Calculated properties

1. ordered Ga0.25Al0.75Sb (space group P3m1), Ga-site Cd (CdGa), 1/4 substitution: PBEsol+D3(BJ) calculated largest energy gap near the Fermi level 0.398 eV, calculated E_LUMO − E_HOMO 0.000 eV
2. Cs2S2Se (space group Cmc2_1), S-site As (AsS), 1/12 substitution: PBE0 calculated largest energy gap near the Fermi level 2.273 eV, calculated E_LUMO − E_HOMO 2.273 eV, net spin magnetization integrated over the cell 1 μB, largest single-site spin moment (m_max) 0.313 μB
3. BaCl2O8 (space group Fddd), O-site N (NO) (2-fold site), 1/32 substitution: DFT-HSE06 calculated largest energy gap near the Fermi level 4.285 eV, calculated E_LUMO − E_HOMO 2.679 eV, net spin magnetization integrated over the cell 1 μB, largest single-site spin moment (m_max) 0.498 μB
4. tetragonal perovskite HfO3Sr: DD-PBE0 calculated largest energy gap near the Fermi level 6.145 eV, calculated E_LUMO − E_HOMO 6.145 eV [measured: HfO3Sr (cubic perovskite, Pm-3m): band gap 6.1 eV]
5. F2Ge (space group P2_12_12_1), Ge-site Pb (PbGe), 1/8 substitution: DFT-HSE06 calculated largest energy gap near the Fermi level 5.144 eV, calculated E_LUMO − E_HOMO 5.144 eV
6. SrSnO3 (space group Imma), Ba substituting for Sr, 25% Ba: DD-RSH-CAM calculated largest energy gap near the Fermi level 4.396 eV, calculated E_LUMO − E_HOMO 4.396 eV [measured: undoped SrSnO3 (Pnma): band gap 4.16 eV]
7. K2S5Sn2 (space group C2/c): DFT-HSE06 calculated largest energy gap near the Fermi level 2.406 eV, calculated E_LUMO − E_HOMO 2.406 eV [measured: band gap 2.36 eV (monoclinic)]
8. HfO8SiSn2 (space group I-4m2), Si-site Ge (GeSi), 1/4 substitution: DFT-HSE06 calculated largest energy gap near the Fermi level 4.095 eV, calculated E_LUMO − E_HOMO 4.095 eV
9. TaNbO5 (space group C2), Cl substituting for O (site 1 of 6), 1 in 20: vdW-DF3-opt2 calculated largest energy gap near the Fermi level 2.698 eV, calculated E_LUMO − E_HOMO 0.000 eV
10. O5Ta2 (space group Cmmm): DD-r²SCANH calculated largest energy gap near the Fermi level 4.346 eV, calculated E_LUMO − E_HOMO 4.346 eV [measured: O5Ta2 (phase not stated): band gap 4.2 eV (300 K)]
11. AlN (space group F-43m), Ru substituting for Al, 6.25% Ru: DFT-PBEsol calculated largest energy gap near the Fermi level 1.900 eV, calculated E_LUMO − E_HOMO 0.000 eV [measured: undoped AlN (zinc blende, F-43m): band gap 5.34 eV (indirect)]
12. Ga5AlSb6 (space group Pmm2): B1WC calculated largest energy gap near the Fermi level 1.024 eV, calculated E_LUMO − E_HOMO 1.024 eV
13. GeSiO4 (space group I41md): optB88-vdW calculated largest energy gap near the Fermi level 3.329 eV, calculated E_LUMO − E_HOMO 3.329 eV
14. 2H-CuO2Y (space group P6_3/mmc): HSE12 calculated largest energy gap near the Fermi level 4.352 eV, calculated E_LUMO − E_HOMO 4.352 eV [measured: CuO2Y (phase not stated): optical gap 3.5 eV]
15. wolframite-type GaO4Ta: WC calculated largest energy gap near the Fermi level 3.476 eV, calculated E_LUMO − E_HOMO 3.476 eV [measured: band gap 4.61 eV (powder, diffuse reflectance)]
16. I4Te (space group P-1), neutral Li at an interstitial site (Li_i), calculated in a cell of 30 atoms: optB88-vdW calculated largest energy gap near the Fermi level 0.878 eV, calculated E_LUMO − E_HOMO 0.000 eV
17. AuCl (space group I4_1/amd), Au-site Ag (AgAu), 1/16 substitution: DFT-HSE06 calculated largest energy gap near the Fermi level 2.638 eV, calculated E_LUMO − E_HOMO 2.638 eV
18. Ge2HfN8Si3 (space group C2/m), neutral antisite Ge on the Si sublattice (GeSi) (4-fold site), calculated in a cell of 56 atoms: HISS calculated largest energy gap near the Fermi level 3.254 eV, calculated E_LUMO − E_HOMO 3.254 eV
19. K2HgSiTe4 (space group I-42m), Ga substituting for Hg, 1 in 4: DFT-HSE06 calculated largest energy gap near the Fermi level 1.284 eV, calculated E_LUMO − E_HOMO 0.000 eV
20. AgAlTe2 (space group I-42d), Mo substituting for Al, 1 in 8: HISS calculated largest energy gap near the Fermi level 1.824 eV, calculated E_LUMO − E_HOMO 1.824 eV, net spin magnetization integrated over the cell 1 μB, largest single-site spin moment (m_max) 0.852 μB [measured: undoped AgAlTe2 (chalcopyrite, I-42d): band gap 2.27 eV (direct)]
21. ordered Mg0.125Cd0.25Zn0.625O (space group Pm): DFT-HSE06 calculated largest energy gap near the Fermi level 1.838 eV, calculated E_LUMO − E_HOMO 1.838 eV
22. K2N2O5 (space group P1), neutral K vacancy defect (VK) (6-fold site), calculated in a cell of 54 atoms: DFT-HSE06 calculated largest energy gap near the Fermi level 3.091 eV, calculated E_LUMO − E_HOMO 0.284 eV, net spin magnetization integrated over the cell 1 μB, largest single-site spin moment (m_max) 0.125 μB
23. Mg3Cd2HgS6 (space group Cm): DFT-HSE06 calculated largest energy gap near the Fermi level 2.554 eV, calculated E_LUMO − E_HOMO 2.554 eV
24. CaNaO4V (space group Cmcm), vanadium-site Mo (Mo_V), 1/4 substitution: DD-RSH-CAM (remark: doubtful) calculated largest energy gap near the Fermi level 4.347 eV
25. ordered Sr0.75Ca0.25O (space group Cmmm), Ca-site Cd (CdCa), 1/4 substitution: DFT-HSE06 calculated largest energy gap near the Fermi level 4.631 eV, calculated E_LUMO − E_HOMO 4.631 eV
26. CdGeO6Te (space group P312), O-site N (NO), 1/18 substitution: HSE03 calculated largest energy gap near the Fermi level 2.502 eV, calculated E_LUMO − E_HOMO 2.502 eV, net spin magnetization integrated over the cell 1 μB, largest single-site spin moment (m_max) 0.743 μB
27. CCuNS (space group P6_3mc), N-site O (ON), 1/8 substitution: HSE06+D3(BJ) calculated largest energy gap near the Fermi level 1.934 eV, calculated E_LUMO − E_HOMO 0.493 eV, net spin magnetization integrated over the cell 1 μB, largest single-site spin moment (m_max) 0.327 μB [measured: undoped CCuNS (P63mc): band gap 3.6 eV]
28. AlCuSTe (space group I2_12_12_1), S-site Cl (ClS), 1/8 substitution: DFT-PBEsol calculated largest energy gap near the Fermi level 0.725 eV, calculated E_LUMO − E_HOMO 0.000 eV
29. paraelectric Al2BaO4, O-site Br (BrO) (5-fold site), 12.5% Br-doped: DFT-HSE06 calculated largest energy gap near the Fermi level 2.877 eV, calculated E_LUMO − E_HOMO 1.436 eV, net spin magnetization integrated over the cell 1 μB, largest single-site spin moment (m_max) 0.068 μB [measured: undoped Al2BaO4 (P63): band gap 5.8 eV (approximate)]
30. ordered Sc0.5Ga0.25Al0.25N (space group Pm), neutral N vacancy defect (VN) (next to 1 Al, 2 Ga and 1 Sc), calculated in a cell of 32 atoms: DFT-r2SCAN calculated largest energy gap near the Fermi level 1.302 eV, calculated E_LUMO − E_HOMO 0.059 eV
31. C2NH8Br (space group P2_1/m), Br-site Cl (ClBr), 1/4 substitution: HSE06+D3 calculated largest energy gap near the Fermi level 6.350 eV, calculated E_LUMO − E_HOMO 6.350 eV
32. Tl3OAt (space group P63/mmc), neutral At interstitial, 30-atom cell: DD-r²SCANH (remark: doubtful) calculated largest energy gap near the Fermi level 0.971 eV